DFT results

* zinc-blende CdTe (F-43m, #216), uniaxial ε_[110] = +2.4%, ε⊥ = 0: PET-OMat-S+D3(BJ) (machine-learned potential) energy relative to the unstrained structure 3.554 meV/atom, uniaxial tensile stress (negative in compression) 1.393 GPa
* TaMo2 (Fmmm), -0.75% biaxial strain in the (001) plane: DFT (PBE) cell length a 3.180 Å, b 4.562 Å, lattice constant c 13.56 Å, ρ 12.59 g/cc, mean distance to the closest neighbouring atom 2.729 Å, minimum first-shell coordination distance d_min of Mo 2.703 Å
* O6Pb2SnTi (P4/mmm, #123): r2SCAN meta-GGA average volume per atom 12.9 A^3/atom
* N2SiZn (R3m, #160): PBE0 calculated smallest direct gap 2.736 eV
* Al2Cu3Ni3 (R-3m, #166): DFT (PBE) ρ 7.301 g/cc, mean distance to the closest neighbouring atom 2.450 Å, cell length a 4.067 Å, lattice constant c 20.04 Å, average Al-site bond length (14 nearest neighbors) 2.663 Å
* ordered Ca0.5Ba0.5SnO3 (P4/mmm, #123): DFT (PBE) calculated E_gap 0.89 eV
* La2NiSb4Zn (P-4m2, #115), 8 GPa: DFT (PBE) mean density of states in a window of roughly ±0.2 eV centred on EF 0.320 states/eV per atom
* Ni2In-type CaH2 (P63/mmc): DFT (PBE) average volume per atom 11.2 A^3/atom [lab value: CaH2 (Pnma): volume = 12.25 Å³/atom (150 K, diffraction)]
* Al2PAs (R3m): DFT (PBE) (remark: without LO-TO splitting) highest-frequency Γ mode without LO–TO splitting 409 cm^-1
* ordered W0.5Mo0.5S0.25Se1.75 (Pm, #6): DFT-LDA heat of formation -0.72 eV per atom
* CdZnSe2 (P-4m2), +1% biaxial strain in the (001) plane: Stillinger-Weber (force field) average volume per atom 25.4 A^3/atom
* Fe2PSbSe6, ultrathin sheet, biaxially strained in plane by +6%: SevenNet-l3i5 (machine-learned potential) energy relative to the unstrained structure 30.73 meV/atom, mean normal membrane stress (tension positive) 2.219 N/m
* STeV, ultrathin sheet: RPBE maximum site-projected spin moment 1.171 μ_B
* O6PbSnTi2 (P4/mmm, #123), 6 GPa: r2SCAN meta-GGA average volume per atom 11.7 A^3/atom
* Co2PtPd (Cmmm), -1% uniaxial strain along [001]: DFT (PBE) maximum first-shell bond length around platinum 2.683 Å, average Poisson strain 0.271 %
* ZrWO5 (Pm), -1.5% biaxial strain in the (100) plane: PET-MAD-S 1.6 (machine-learned potential) energy relative to the unstrained structure 4.737 meV/atom, average in-plane stress (tensile positive) -3.832 GPa